DFT results

| crystal | symmetry | case | measured | theory | remark | result |
|---|---|---|---|---|---|---|
| SnGe$_2$N$_4$ | Imma | - | - | RPBE | doubtful: it includes the strain energy of another functional's geometry | formation energy 0.38 eV/atom |
| HgCdSSe | P3m1 | - | - | MACE-MPA-0 (machine-learned potential) | - | lowest ω$_{opt}$(Γ) (< 0 if imaginary) 28.66 1/cm |
| SnAl$_2$ZnO$_6$ | P-3m1 | +2% biaxial strain in the (0001) plane | - | SevenNet-l3i5+D3(BJ) (machine-learned potential) | - | lowest ω$_{opt}$(Γ) (< 0 if imaginary) 70.71 1/cm |
| CsKMgSe2 | P-4m2 | - | - | r2SCAN | - | Voigt–Reuss–Hill shear modulus 8.65 GPa; modulus of elasticity (Hill average) 23.35 GPa; elastic stiffness coefficient c$_{11}$ 35.22 GPa; elastic stiffness coefficient c$_{12}$ 23.18 GPa; elastic stiffness coefficient c$_{13}$ 17.37 GPa |
| Sn3S2Se4 | P3m1 | +0.75% uniaxial strain along [1-100] | - | PBE+D3(BJ) | doubtful | CBM effective mass 0.30 mₑ |
| Al$_2$Ga$_2$AsSb$_3$ | R3m | -0.75% uniaxial strain along [0001] | - | LDA | - | CBM effective mass 0.12 mₑ |
| AlB2-type MgB2 | P6/mmm | - | a = 3.085, c = 3.52 Å (X-ray diffraction), density = 2.57 g/cm³ | PBE | - | unit cell dimension a 3.071 Å; lattice parameter c 3.529 Å; density 2.646 g/cm³; average nearest-neighbor distance 2.016 Å |
| wurtzite InAs | - | - | InAs (F-43m): volume = 27.79 Å³/atom (diffraction) | PBE | - | volume per atom 29.6 Å³ per atom |
| Hf$_2$CaSrO$_6$ | P4/mmm | - | - | PBE | - | volume per atom 14.0 Å³ per atom |
| ordered Si$_{0.1875}$Ge$_{0.8125}$ | P3m1 | - | - | PBE | without LO-TO splitting | highest optical phonon frequency at Γ 381 1/cm |
| BiAuO$_2$ | P4mm | - | - | PBE+U+D3 | - | Fermi velocity averaged over the Fermi surface 2.266 10⁵ m/s |
| Sn$_3$CuAu$_2$ | Cm | - | - | PET-OMat-S (machine-learned potential) | - | Voigt–Reuss–Hill shear modulus 24.98 GPa; modulus of elasticity (Hill average) 67.45 GPa; Voigt-Reuss-Hill Poisson ratio ν$_{VRH}$ 0.350; v$_L$ (polycrystal) 3.280 km s⁻¹; transverse acoustic velocity v$_T$ in polycrystalline form 1.576 km s⁻¹; Debye temperature (elastic) 187.2 K |
| ZrTiBa$_2$O$_6$ | P4/mmm | at 3 GPa | - | HSE03 | - | calculated minimum direct energy gap 3.152 eV |
| Co$_3$Zr$_3$Ge$_2$Si | P-6 | - | - | PBEsol | - | density 7.783 g/cm³; average nearest-neighbor distance 2.516 Å; unit cell dimension a 6.313 Å; lattice parameter c 3.856 Å; mean Zr-site bond distance (CN = 15) 2.955 Å |
| Ga$_3$P$_2$N | Cc | -0.8% uniaxial strain along [010] | - | HSE06@PBE | - | calculated minimum direct energy gap 1.756 eV |
| WC-type MoP | - | +2.25% shear strain between [1-100] and [11-20] | - | PW91 | - | near-Fermi-level density of states (DOS, window half-width ≈ 0.2 eV) 0.407 states/eV per atom; Fermi velocity averaged over the Fermi surface 5.988 10⁵ m/s |
| Mn$_2$La$_2$N$_3$Cl$_3$ | P-6m2 | on the lattice of In2Mn2N3Cl3 | - | PBE | - | near-Fermi-level density of states (DOS, window half-width ≈ 0.2 eV) 0.209 states/eV per atom; spin polarization near E$_F$ 69.05 %; maximum site-projected spin moment 3.474 μB |
| ordered Mg$_{0.5}$Zn$_{0.5}$O | R-3m | - | - | LDA | - | compression modulus 187 GPa |
| tetragonal WSi2 | I4/mmm | -3.6% biaxial strain in the (001) plane | unstrained WSi2 (I4/mmm): volume = 13.48 Å³/atom (diffraction) | LAK | - | volume per atom 12.7 Å³ per atom |
| Hf$_3$CN$_2$ | C2/m | C2/m order with 39% unlike pairs | - | PBE | - | near-Fermi-level density of states (DOS, window half-width ≈ 0.4 eV) 0.252 states/eV per atom; total energy minus that of the C2/m configuration in which 44% of pairs are unlike 6.196 meV per atom |
| B11 AgTi | P4/nmm | - | - | PBEsol | - | near-Fermi-level density of states (DOS, window half-width ≈ 0.2 eV) 0.479 states/eV per atom; Drude ħω_p (rms average over x, y and z) 4.345 eV; basal-plane Drude plasma energy ħω_p 4.692 eV; free-carrier plasma energy in the c direction 3.550 eV; direction-averaged ρλ 17.14 10⁻¹⁶ Ω m²; resistivity–mean free path product in the basal plane 16.47 10⁻¹⁶ Ω m² |
| Hf$_2$ZrPb$_3$O$_9$ | P4/mmm | at 10 GPa | - | LDA | - | volume per atom 13.0 Å³ per atom |
| GeF$_2$ | P2$_1$2$_1$2$_1$ | -4.5% biaxial strain in the (100) plane | unstrained GeF2 (P212121): volume = 16.73 Å³/atom (diffraction) | rev-vdW-DF2 | - | volume per atom 15.7 Å³ per atom |
| NiCdO$_2$ | R-3m | - | - | PBE+U | - | direction-averaged hole mass m$_h$ (harmonic mean) 1.101 mₑ; maximum site-projected spin moment 1.726 μB |